Simulation summary

Ge1 Hf2 O8 Sn1 (Cmmm), biaxially strained by +0.5% in the (001) plane by PBEsol → atomic volume 12 Å³ per atom
wurtzite CdS (P6₃mc), biaxially strained by +2% in the (0001) plane by MACE-MPA-0 (machine-learned potential) → atomic volume 27 Å³ per atom; vs expt.: unstrained CdS (P63mc): volume 25.12 Å³/atom (diffraction)
As1 In4 P3 (Amm2), uniaxial strain ∥ [001]: +1% by PBEsol → atomic volume 26 Å³ per atom
hexagonal GeO₂, biaxially strained by +3% in the (0001) plane by PBEsol → atomic volume 14 Å³ per atom; vs expt.: unstrained GeO2 (P3221): volume 13.53 Å³/atom (diffraction)
S5 Sb1 Ta1 (I4mm) by MACE-MPA-0 (machine-learned potential) → atomic volume 35 Å³ per atom
As1 F6 Li1 (R3̄) by PBEsol (remark: doubtful) → atomic volume 12 Å³ per atom
S1 Se1 Te1 Zn3 (P3m1) by SevenNet-0 (machine-learned potential) → atomic volume 24 Å³ per atom
Bi1 O3 Sc1 (R3c) by PBE → atomic volume 14 Å³ per atom; vs expt.: Bi1 O3 Sc1 (C2): volume 13.73 Å³/atom (diffraction)
In1 Sb1 (C2/m) by PBE → atomic volume 28 Å³ per atom; vs expt.: In1 Sb1 (F-43m): volume 33.98 Å³/atom (diffraction)
K1 Li1 Se1 (P4/nmm) by PBEsol → atomic volume 24 Å³ per atom; vs expt.: volume 24.62 Å³/atom (diffraction)
Mo2Se3Te (P3m1), -1.5% biaxial strain in the (0001) plane by PBE+D3(BJ) → atomic volume 20 Å³ per atom
As3 In4 P1 (P4̄3m) by PBE → atomic volume 29 Å³ per atom
WVS4 (P-6m2) by PBE+D3(BJ) → atomic volume 17 Å³ per atom
Ag2 Au1 (P3̄m1) by rSCAN → atomic volume 17 Å³ per atom
Ge1 N2 O1 Si1 (Cm), biaxially strained by -2.25% in the (001) plane by CHGNet 0.3.0 (machine-learned potential) → atomic volume 13 Å³ per atom
Al3 As1 Ga3 P5 (P3m1), biaxially strained by +1% in the (0001) plane by RPBE → atomic volume 22 Å³ per atom
In1 Mn2 O6 Sc1 (P3̄m1), biaxially strained by -2.4% in the (0001) plane by PBEsol → atomic volume 11 Å³ per atom
SnGePb6 (P-42m) by PET-OMat-S (machine-learned potential) → atomic volume 40 Å³ per atom
Ge1 In1 (F4̄3m), under 4 GPa by MACE-MPA-0 (machine-learned potential) → atomic volume 28 Å³ per atom
In1 Li3 (Fm3̄m) by PET-MAD-S 1.6 (machine-learned potential) → atomic volume 18 Å³ per atom
Al1 In1 N2 (P3m1), biaxially strained by -0.8% in the (0001) plane by WC → atomic volume 13 Å³ per atom
Ir1 Zr2 (I4/mcm), biaxially strained by +1% in the (001) plane by PET-MAD-S 1.6 (machine-learned potential) → atomic volume 21 Å³ per atom
Cd1 Te5 Zn4 (I4̄m2) by PBEsol → atomic volume 29 Å³ per atom
rocksalt SnTe (Fm3̄m), uniaxial strain ∥ [110]: +1.6% by vdW-DF-cx → atomic volume 32 Å³ per atom; vs expt.: unstrained SnTe (Fm-3m): volume 31.45 Å³/atom (diffraction)
C1 Nb1 Ta1 (P3m1) by PBEsol → atomic volume 14 Å³ per atom
Al1 In2 N2 P1 (Pm) by PET-OMat-S (machine-learned potential) → atomic volume 17 Å³ per atom
Cd1 S2 Zn1 (P4̄m2) by LDA → atomic volume 21 Å³ per atom
wurtzite GaP (P6₃mc) by SevenNet-0 (machine-learned potential) → atomic volume 21 Å³ per atom; vs expt.: GaP (F-43m): volume 20.24 Å³/atom (diffraction)
Fe (Fm-3m) by PBEsol (remark: doubtful) → atomic volume 10 Å³ per atom; vs expt.: volume 11.58 Å³/atom (diffraction)
Al3B2P3Sb2 (R3m), at 4 GPa by PBE → atomic volume 19 Å³ per atom
Ge3 N8 Si3 (Cc) by PET-OMAD-S (machine-learned potential) → atomic volume 11 Å³ per atom
osbornite (TiN) by revPBE → atomic volume 10 Å³ per atom; vs expt.: volume 9.51 Å³/atom (diffraction)